DFT results

rhombohedral perovskite LaCuO$_{3}$ (under uniaxial strain of +1.2% in the [0001] direction) was studied in mBEEF, where its volume equals 11.7 Å³ per atom. Experimentally, unstrained LaCuO3 (R-3c) has a volume of 11.54 Å³/atom (diffraction). Within hybrid DFT (HSE06), ZnInAl3 in Cm is found to have a lowest optical phonon at the zone centre (negative if imaginary) of 67.39 cm⁻¹. CsZnInBr5Cl in P1 was studied in PET-OMAD-S (machine-learned potential), where its volume equals 35.2 Å³ per atom. Within DFT-PBEsol, Be$_{2}$PN$_{3}$ in No. 36 is found to have a hole mass (harmonic mean over directions) of 0.967 m_e, a shear modulus (Hill average) of 182.3 GPa, a Young's modulus (Hill average) of 431.0 GPa, a highest zone-centre vibration of the computed cell of 1013 cm⁻¹, a Poisson's ratio (Hill average) of 0.182 and a longitudinal speed of sound in a polycrystal of 12.05 km/s. Within r2SCAN+D3(BJ), HfSn$_{3}$SSe$_{7}$ in No. 156 (ε$_{biax}$ = -2.4% in the (0001) plane) is found to have a volume of 24.8 Å³ per atom. Mg$_{2}$CuAlSe$_{4}$ in No. 121 (ε$_{biax}$ = +3% in the (100) plane) was studied in AM05, where its volume equals 24.3 Å³ per atom. Within LDA+U, Cu$_{2}$SiO$_{4}$ in No. 122 (+1.6% equibiaxial strain in (001), other strain components zero) is found to have a largest spin moment on one atom of 0.691 μB. Y$_{2}$MnRe$_{3}$Al$_{4}$C$_{2}$ in No. 69 was studied in DFT (r2SCAN), where its net magnetic moment equals 0.12 μB per atom. Within DFT-PBEsol, CdMgZn$_{3}$S$_{2}$Te$_{3}$ in No. 8 is found to have a volume of 26.1 Å³ per atom. Within PET-OMAD-S (machine-learned potential), HgInAsSe in No. 160 (remark: without LO-TO splitting) is found to have a highest zone-center phonon frequency of 215 cm⁻¹. Hf$_{5}$Co$_{3}$ in No. 123 was studied in DFT-PBEsol, where its formation energy equals -0.28 eV per atom. Y$_{3}$Au$_{2}$Ga in No. 123 (under uniaxial strain of +0.75% in the [100] direction) was studied in DFT-PBEsol, where its lowest optical phonon at the zone centre (negative if imaginary) equals 47.23 cm⁻¹. Ru2N in P63/mmc was studied in r2SCAN+rVV10, where its formation energy equals 0.33 eV per atom. Within DFT (r2SCAN), CaMgO2 in Pmmn (+2.4% biaxial strain in the (001) plane, other dimensions held) is found to have a lowest optical phonon at the zone centre (negative if imaginary) of -89.57 cm⁻¹, a mean electronic relative permittivity of 3.382 and a long-wavelength refractive index (mean over directions) of 1.839. CsAuMnTe$_{2}$ in No. 67 was studied in LMBJ (remark: not the ground state), where its net magnetic moment equals 1.00 μB per atom. AlP (aluminium phosphide) in No. 136 was studied in DFT (LDA), where its lowest optical phonon at the zone centre (negative if imaginary) equals 38.91 cm⁻¹. Within AM05, Zr$_{3}$Sc$_{3}$Ru$_{2}$Pt$_{4}$ in No. 139 is found to have a volume of 17.3 Å³ per atom. Within DFT (r2SCAN), Mg$_{2}$SnZn$_{2}$Te$_{5}$ in No. 44 (keeping the Cd$_{2}$SnZn$_{2}$Te$_{5}$ lattice) is found to have a mean distance to the nearest neighbour of 2.745 Å and a mean distance from the Mg site to its 4 nearest neighbours of 2.813 Å. Within rMS-RPBEl, LaGeS in No. 129 is found to have a volume of 24.3 Å³ per atom. Within DFT (r2SCAN), Cd$_{4}$SSe$_{2}$Te in No. 121 is found to have a hole mass (harmonic mean over directions) of 0.266 m_e. Within DD-r2SCANH, Y$_{6}$Al$_{5}$InO$_{18}$ in No. 8 is found to have a calculated band gap of 6.30 eV. Ba$_{2}$As in No. 225 was studied in TM, where its density of states within about 0.2 eV of the Fermi level equals 0.759 states/eV per atom and its mean Fermi velocity equals 3.572 10⁵ m/s. Within hybrid DFT (HSE06), Sr$_{2}$PdPt in No. 160 is found to have a formation energy of -0.65 eV per atom. InAlS$_{2}$ in No. 8 was studied in rVV10, where its lowest optical phonon at the zone centre (negative if imaginary) equals 29.98 cm⁻¹. Within PET-OMat-S+D3(BJ) (machine-learned potential), Zr3S2Se4 in R3 (+2% uniaxial strain along [0001]) is found to have a lowest optical phonon at the zone centre (negative if imaginary) of 69.23 cm⁻¹. Cu₂LaSc in P4/mmm, No. 123 was studied in DFT (r2SCAN) (remark: without LO-TO splitting), where its highest zone-center phonon frequency equals 200 cm⁻¹. SnPb4Ge5 in R3m was studied in r2SCAN+rVV10, where its density of states within about 0.2 eV of the Fermi level equals 0.121 states/eV per atom. Within LDA (VWN), Cu$_{2}$In$_{2}$Sn in No. 164 is found to have a density of states within about 0.2 eV of the Fermi level of 0.327 states/eV per atom. Zn$_{4}$GaAl in No. 47 was studied in r2SCAN+SOC, where its formation energy equals 0.06 eV per atom. Within AM05, Sn$_{3}$Si$_{4}$C$_{3}$ in No. 160 (+3% equibiaxial strain in (0001), other strain components zero) (remark: doubtful) is found to have a density of states within about 0.2 eV of the Fermi level of 0.142 states/eV per atom. W$_{4}$GaGeC$_{2}$ in No. 187 was studied in DFT-PBEsol, where its volume equals 13.1 Å³ per atom. Within hybrid DFT (HSE06), LiO (dilithium peroxide) in No. 136 (under uniaxial strain of +0.8% in the [100] direction) is found to have a volume of 9.7 Å³ per atom. Measurements on unstrained LiO (P63/mmc) find a volume of 8.37 Å³/atom (diffraction).